EuCO3 in Pnma by r²SCAN → root-mean-square displacement of Eu along one axis at 298 K 0.090 Å, root-mean-square displacement of C along one axis at 298 K 0.088 Å, root-mean-square displacement of O along one axis at 298 K 0.108 Å
cubic GeTe in Fm-3m by r2SCAN+rVV10 → K 56 GPa; vs measured: GeTe (R3m): bulk modulus 35 GPa (synchrotron powder XRD in a diamond anvil cell)